crystal; symmetry; case; theory; remark; result; measured
MoReS2Te2; Cm, monoclinic; two-dimensional crystal, thickness 1 layer; GGA-PBE; -; N(E) within ~0.2 eV of E_F 0.439 states/eV per atom; -
CdHgTe2 (11-20); P3m1, trigonal; film thickness 9.2 Å; r²SCAN; -; VBM depth below vacuum 5.41 eV; -
HfZrTi4N6; P-1, triclinic; point defect V_N^0 (next to 6 Ti), periodic cell with 24 atoms; GGA-PBEsol; doubtful: it relaxed to a cell whose proportions differ from the given one's by over 8%; N(E) within ~0.4 eV of E_F 0.392 states/eV per atom; -
Y2HfGeO7 (010); Cm, monoclinic; film thickness 4.6 Å; GGA-PBEsol; -; VBM depth below vacuum 4.95 eV; -
GaAl2P3 (010); Imm2, orthorhombic; film thickness 17.4 Å; GGA-PBEsol; -; calculated E_g (direct) 1.597 eV; -
alpha-Al2O3; R-3c; (0001) surface, 6.6 Å film; HSE06@PBE; -; E_vac − E_CBM 1.59 eV; Al2O3 (phase not stated): electron affinity = 1 eV
BaSrHfTiO6; F-43m, cubic; point defect Sr_Ba^0, vs. pure elements, 40 atoms/cell; LDA; doubtful: it includes the strain energy of another functional's geometry; formation energy E_f 0.20 eV; -
CdSe; -; (110) film, about 8 Å thick; GGA-PBE; -; VBM depth below vacuum 4.96 eV; -
monoclinic AlGaO3; -; -; MACE-MPA-0 (machine-learned potential); -; mixing energy relative to Al2O3 and Ga2O3 in the C2/m structure -8.889 meV per atom; -
Pb2Si3Ge5; Imm2, orthorhombic; -; r²SCAN; -; "ρ_calc 5.766 g/cm3; average nearest-neighbour interatomic distance 2.465 Å; unit cell dimension a 4.103 Å; b-axis lattice constant 20.57 Å; cell parameter along the c axis 5.883 Å; average distance between Pb and its 4 nearest neighbours 2.690 Å"; -
BAlN2 (010); Pmn2_1, orthorhombic; film thickness 5.0 Å; PET-MAD-S 1.6 (machine-learned potential); -; γ_surf 6.00 J m⁻²; -
CaPd2As2; I4/mmm; (100) surface, 4.4 Å film; revPBE; doubtful; N(E) within ~0.2 eV of E_F 0.474 states/eV per atom; -
rutile iridium(IV) oxide; -; -; LDA; -; V/N 10.3 Å3/atom; volume = 10.68 Å³/atom (diffraction)
HfTi3N2 (010); Amm2, orthorhombic; film thickness 13.9 Å; GGA-PBE; -; N(E) within ~0.2 eV of E_F 0.694 states/eV per atom; -
Al5GaAs6 (10-10); P31m, trigonal; film thickness 18.2 Å; GGA-PBE; -; E_vac − E_CBM 3.91 eV; -
NiWO4 (nickel tungsten oxide); P2/c, monoclinic; (001) slab, film thickness 9.8 Å; HSE; -; VBM depth below vacuum 7.93 eV; -